Computed values

formula	symmetry	case	method	remark	calculated energy band gap [eV]	measured
KCuH2	C2/m, #12	-	HSE06	-	2.24	-
CSe	Pnma, #62	at 0.5 GPa	HSE06+D3	-	3.87	-
ZnSiN2	I-42d	-2% biaxial strain in the (110) plane	PBEsol	-	3.14	-
delafossite AgInO2	R-3m, #166	-2% [11-20] uniaxial strain	mBEEF	-	0.64	unstrained AgInO2 (α, delafossite, R-3m): band gap = 1.9 eV
MgLiCuSnS4	I-4	-	LDA+U	-	1.36	-
MgPbSSe	P-6m2	-	B1WC	-	1.32	-
KGaGeSe2S2	C2	-	PBEsol	-	2.24	-
Ca3Ag2Ge	P4/mmm, #123	-	AM05	-	0.00	-
HfPt2Ga	P63/mmc, #194	(11-20) plane strained biaxially by -0.75%	HSE06	-	0.00	-
GaN	P42/mnm, #136	-	DD-r2SCANH	-	3.55	GaN (wurtzite, P63mc): band gap = 3.44 eV (300 K)
B2AsSb	R3m, #160	(0001) plane strained biaxially by +1.6%	sX-LDA	-	1.03	-
Ga3B2P3Sb2	R3m, #160	(0001) plane strained biaxially by +0.5%	PBEsol	-	0.00	-
In3SbTe2	Immm, #71	-	HISS+SOC	-	0.00	-
CdHgZn4Se2Te4	C2	-	GLLB-SC	-	0.96	-
Ca2PtO4	Pbam, #55	-	HSE06	-	2.86	-
Rh2GaGe	Fm-3m, #225	in the unit cell of Co2GaGe	PBEsol+SOC	-	0.00	-
In4Al2AsP5	P3m1, #156	-	LDA	-	0.64	-
CdHg2Zn2Se5	R3m, #160	-	HSE06	-	0.82	-
MoP	P-6m2, #187	under +1.2% shear between [11-20] and [0001]	MS1	-	0.00	unstrained MoP (P-6m2): band gap = 0 eV (a metal, no gap)
BaGe2Br6	C2/m, #12	-	evGW0@r2SCAN	-	3.83	-
Ga2AlN2P	Imm2, #44	(100) plane strained biaxially by +1%	B1WC	-	0.93	-
SrW2O6	C2/m, #12	(001) plane strained biaxially by -1.5%	HISS+SOC	-	3.05	-
Mg2Y	P6/mmm	-	r2SCAN	-	0.00	-
Ti2MoS4Se2	P-6m2, #187	in the unit cell of W2MoS4Se2	HSEsol	-	0.00	-
Ca2RhSi	Amm2	-	HSE06	-	0.00	-
ZnSc2ZrN4	I-4, #82	-	GW (G₀W₀@HSE06)	-	3.94	-
Na2GeBr2Cl2	Cmmm, #65	+1% [010] uniaxial strain	rev-vdW-DF2	-	2.83	-
Sn3GeO8	P-4m2, #115	(110) plane strained biaxially by +2%	r2SCAN+D3(BJ)-ATM	-	1.55	-
RuCuBi2O6	R3, #146	at 2 GPa	optPBE-vdW	not the ground state	0.00	-
TaV5	Cmmm	on the lattice of TaW5	MS1	-	0.00	-
NaAg3HfS4	P-43m, #215	-	optB88-vdW	-	1.25	-
RhCo5	P4/mmm, #123	in the unit cell of RhCu5	HSE06	-	0.00	-